Computed values

When YAgSe2 (space group P-3m1) is calculated with r2SCAN+D3(BJ)-ATM, the reciprocal of the direction-averaged inverse hole effective mass is 0.343 m_0. When CsBrF2 (space group Pnnm) (+1% biaxial strain in the (010) plane) is calculated with r²SCAN, the average volume per atom is 28 A^3/atom. We ran DFT-LDA on NbMoS4 (space group Amm2) (remark: doubtful: it includes the strain energy of another functional's geometry) and found that its ΔE_f is -1.2 eV per atom. When MgZn4Se2Te3 (space group R3m) (-1% uniaxial strain along [1-100]) is calculated with HSE, the unit cell dimension a is 4.227 angstrom, the cell parameter along the c axis is 52.63 angstrom, the crystallographic density D_x is 5.021 g/cc, the average nearest-neighbor distance ⟨d_NN⟩ is 2.566 angstrom, the minimum distance from Mg to its nearest neighbors is 2.707 angstrom and the distance from magnesium to the furthest atom in its first coordination sphere is 2.793 angstrom. We ran r²SCAN on V2AlZn5 (space group C222) and found that its average volume per atom is 15 A^3/atom. When Zn2SnTeSe3 (space group Cm) is calculated with HSE, the ΔE_f is -0.6 eV per atom. We ran mBEEF on MgCuZn (space group Imma) and found that its average volume per atom is 15 A^3/atom. We ran r²SCAN on antiperovskite tetramanganese nitride (space group Pm-3m) (+1% uniaxial strain along [001]) and found that its net magnetization is 2.8 Bohr magnetons per atom. As measured, unstrained Mn4N (Pm-3m) has a saturation moment per atom of 0.192 μB (0 K). When Ti2V3C4 (space group C2/m) is calculated with HSE, the DOS within ~0.2 eV of E_F is 0.301 states/eV per atom. We ran GGA-PBEsol on V6WMo (space group P4/mmm) and found that its B_0 is 223 GPa. We ran HSE06+D3 on yellow mercuric iodide (space group Cmc21) (at 1 GPa) and found that its unit cell dimension a is 4.527 angstrom, its b-axis lattice constant is 7.497 angstrom, its cell parameter along the c axis is 13.55 angstrom, its crystallographic density D_x is 6.562 g/cc, its average nearest-neighbor distance ⟨d_NN⟩ is 2.644 angstrom and its minimum distance from I to its nearest neighbors is 2.644 angstrom. Experiment gives HgI2 (Cmc21) a = 4.734, b = 7.408, c = 13.943 Å (on the paper's own axes). Experiment gives HgI2 (β (yellow, orthorhombic), Cmc21) at ambient pressure a density of 6.094 g/cm³. We ran HSE on LuTiNO2 (space group I212121) and found that its average volume per atom is 11 A^3/atom. When ZrIrSb (space group F-43m) is calculated with DFT-LDA, the average electron effective mass is 0.39 m_0. When zirconium disulfide (space group P63mc) is calculated with HSE06+D3, the average volume per atom is 23 A^3/atom. When Co2CuAl (space group Fm-3m) is calculated with PBEsol+DMFT, the largest local d moment surviving at long times in the paramagnet is 0.424 μ_B, the largest instantaneous d-shell moment m_inst is 1.430 μ_B and the mass enhancement m*/m is 1.718. When NaTl2AlF6 (space group Fm-3m) is calculated with r²SCAN, the average electron effective mass is 0.47 m_0. When AgCuCl6 (space group P312) is calculated with GGA-PBEsol (remark: without LO-TO splitting), the highest-frequency Γ mode without LO–TO splitting is 265 cm^-1. We ran HSE on BaCdB2O5 (space group C2) and found that its calculated smallest direct gap is 4.912 eV. We ran r2SCAN+SOC on MgYAlSi2 (space group P3m1) and found that its ΔE_f is -0.4 eV per atom. We ran r2SCAN+SOC on KScCdF6 (space group P312) and found that its average volume per atom is 17 A^3/atom. We ran r²SCAN on Ba2IrH5 (space group I4mm) (on the lattice of Sr2IrH5) and found that its average nearest-neighbor distance ⟨d_NN⟩ is 1.948 angstrom and its mean distance between the barium site and the 10 closest atoms is 2.714 angstrom. When MgPd2Ga (space group P63/mmc) is calculated with r²SCAN, the calculated energy gap is 0.0 eV. When Cs2Ga2As2O (space group C2/m) (+2.25% shear strain between [100] and [010]) is calculated with SCAN, the calculated smallest direct gap is 1.304 eV. When kesterite-type copper zinc germanium sulfide is calculated with GGA-PBEsol, the lowest Γ-point phonon frequency excluding acoustic modes (imaginary reported as negative) is 80.51 cm^-1, the average κ_L at room temperature is 11.29 W/(m·K), the lattice contribution to the thermal conductivity normal to the c axis at room temperature is 11.28 W/(m·K), the c-axis κ_lat at room temperature is 11.30 W/(m·K) and the directionally averaged lattice thermal conductivity at room temperature without isotope scattering is 11.47 W/(m·K). When SrLa2Te2F4 (space group I4/mmm) is calculated with GGA-PBEsol (remark: doubtful), the direction-averaged optical dielectric constant is 6.741 and the static refractive index n(0) averaged over directions is 2.596. When MgAgPdZn (space group F-43m) is calculated with r²SCAN, the λ_ep is 0.326 and the electronic MFP λ_e (T = 300 K) is 15.68 nm. When SrCa3Hg2Ge2 (space group P-4m2) is calculated with r²SCAN (remark: doubtful: the gap is so narrow that the bands may be crossed or inverted), the calculated energy gap is 0.1 eV. We ran GGA-PBEsol on Cr2InGaO6 (space group Pm) (on the lattice of Mo2InGaO6) and found that its average nearest-neighbor distance ⟨d_NN⟩ is 1.942 angstrom and its mean distance between the chromium site and the 6 closest atoms is 2.083 angstrom. We ran DFT-LDA on L12 trinickel silicide and found that its DOS within ~0.2 eV of E_F is 0.526 states/eV per atom, its ⟨v_F⟩ is 1.534 10⁵ m/s, its Drude ħω_p (rms average over x, y and z) is 1.858 eV and its direction-averaged resistivity scaling figure of merit (ρ_0λ) is 24.54 10⁻¹⁶ Ω m². We ran GGA-PBEsol on Ba2STe (space group R-3m) and found that its average volume per atom is 37 A^3/atom. We ran HSE12s on BeMg3Se2Te2 (space group Pmm2) and found that its calculated energy gap is 2.9 eV. We ran r²SCAN on Au3VSe4 (space group P-43m) (+1.5% biaxial strain in the (110) plane) and found that its strain energy E_s is 1.981 meV/atom and its mean in-plane stress σ_∥ (positive = tensile) is 0.776 GPa.